Computed values

Compound  Symmetry  Case  Functional  Result  experiment
Sr4AuAg3  Pmm2, #25  -  vdW-DF2  enthalpy of formation -0.61 eV per atom  -
orthorhombic copper zinc silicon sulfide  -  under uniaxial strain of +1.5% in the [010] direction  r2SCAN  mean atomic volume 18.0 Å³/atom  unstrained Cu2ZnSiS4 (Pmn21): volume 18.26 Å³/atom (296 K, diffraction)